Computed values

Compound & Symmetry & Case & Theory & Remark & Result & experiment \\
\hline
IrZrNd & P4/nmm, tetragonal & (001) facet & r2SCAN & - & work function Φ 2.7 eV & - \\
GaPd2 & Pnma, orthorhombic & (210) facet & RPBE & on (210), next to Pd & dissociative adsorption barrier of gas-phase H2 (RPBE) 0.18 eV; DFT-RPBE transition state energy for dissociative chemisorption of H2 0.18 eV; RPBE dissociative adsorption energy of H2 (adjacent fragments) -0.31 eV & - \\
Zn3Sb2 & P42/nmc & - & r²SCAN+rVV10 & - & ΔE_f 0.0 eV/atom & Zn3Sb2 (phase not stated): formation enthalpy -30.5 kJ/mol (298 K) \\
SnPdCe & P-62m, hexagonal & - & r2SCAN & - & theoretical VBM–CBM gap 0.0 eV & - \\
MoSn8Pb7Te16 & Fmm2, orthorhombic & - & r²SCAN+rVV10 & - & net spin moment 0.1 μ_B/atom & - \\
In2AgAsSe2 & I-4m2, tetragonal & (001) facet & r2SCAN & - & surface energy per unit area 0.2 J/m² & - \\
Co13Fe2 & P-1, triclinic & - & r²SCAN+rVV10 & - & net spin moment 1.9 μ_B/atom & - \\
VCdNaO4 & Cmcm, orthorhombic & - & HSE06 & - & theoretical VBM–CBM gap 4.7 eV & - \\
Cu7Si & P-6m2 & (0001) surface & r2SCAN & - & surface energy per unit area 1.4 J/m² & - \\
Zn2FeU & P2_1/m, monoclinic & (20-1) facet & r2SCAN & - & work function Φ 3.9 eV & - \\
GeVO5P & Pna2_1, orthorhombic & (100) facet & r2SCAN & - & surface energy per unit area 0.4 J/m² & - \\
Tl3CO3F & P6_3/m, hexagonal & - & r²SCAN+rVV10 & - & average volume per atom 18 A^3/atom & Tl3CO3F (P21/m): volume 18.27 Å³/atom (diffraction) \\
ordered Mg0.5Zn0.5TiO3 & R3, rhombohedral & - & r²SCAN+rVV10 & - & ΔE_f -3.0 eV/atom & - \\
ZnCuAgSiTe4 & I-4, tetragonal & - & r2SCAN & - & D_calc 5.71 g/cm³; E_compound − E_competing phases 1 meV atom⁻¹; atomisation energy per atom 2.98 eV/atom & - \\
Mn2Pd7Sn3 & P-3m1 & (0001) surface & r2SCAN & - & work function Φ 4.4 eV & - \\
KBeAsO4 & I-4 & - & r2SCAN & - & net spin moment 0.0 μ_B/atom & - \\
GaZnNi2 & Fm-3m, cubic & - & r2SCAN & - & bulk modulus K 175 GPa & - \\
Y2MoO6 & C2/c & - & r2SCAN & - & hole self-trapping energy 0.55 eV; separation between the STH level and the top of the valence band 1.62 eV & - \\
NiZnSi2O6 & C2/c, monoclinic & - & r²SCANh & - & average volume per atom 11 A^3/atom & - \\
Tl2Ti4NO24P5 & C2, monoclinic & - & HSE06 & - & average volume per atom 13 A^3/atom & - \\
Pt4Ni7 & P-1, triclinic & - & r2SCAN & - & minimum site-exchange energy of two unlike atoms -0.08 eV & - \\
Sb3O4F & P2/c, monoclinic & - & r²SCAN+rVV10 & - & bulk modulus K 42 GPa & - \\
Pt2Ge5 & C2/c, monoclinic & (40-1) facet & r2SCAN & perhaps lowered by a distortion & surface energy per unit area 0.7 J/m² & - \\
ScNi2Ge3 & I4/mmm & (116) surface, no spin & r2SCAN & - & work function Φ 4.4 eV & - \\
L10 AuCu & - & - & r2SCAN & - & net spin moment 0.0 μ_B/atom & - \\
VTiO3 & R3c, rhombohedral & - & HSE06 & - & average volume per atom 10 A^3/atom & - \\
Pt2MgSc3 & P-3m1, trigonal & - & r2SCAN & - & D_calc 8.05 g/cm³; E_compound − E_competing phases 46 meV atom⁻¹; atomisation energy per atom 5.15 eV/atom; Fermi-level density of states 0.60 per eV per atom & - \\
rhombohedral NbLiO3 & R3c, rhombohedral & - & r2SCAN & - & D_calc 4.64 g/cm³; E_compound − E_competing phases -27 meV atom⁻¹; atomisation energy per atom 6.09 eV/atom & density 4.65 g/cm³ (single crystal, 298 K) \\
In3AlO6 & R-3 & temperature: 300, carriers: electrons, doping: 19 & r2SCAN & - & second-best-axis μ_n at 300 K computed with AMSET 340 cm² V⁻¹ s⁻¹; POP share of the total electron scattering rate at 300 K (pure crystal) 97 %; Fröhlich scattering rate for electrons in the pristine material at 300 K 19.7 per ps; μ_n from AMSET at 300 K and 10¹⁹ electrons/cm³ 181 cm² V⁻¹ s⁻¹; electron conductivity σ_n at 300 K (10¹⁹ electrons/cm³, AMSET) 290 S/cm; n-type PF_max at 300 K (AMSET, best axis) 3.8 μW/(cm K²) & - \\
GaNaTe2 & I-42d, tetragonal & - & HSE06 & - & theoretical VBM–CBM gap 2.3 eV & - \\
ordered AlTe0.5Se0.5 & P-6m2, hexagonal & - & r²SCAN+rVV10 & - & ΔE_f -0.6 eV/atom & - \\
Bi2Pd3Te2 & C2/m, monoclinic & - & r2SCAN & - & net spin moment 0.0 μ_B/atom & - \\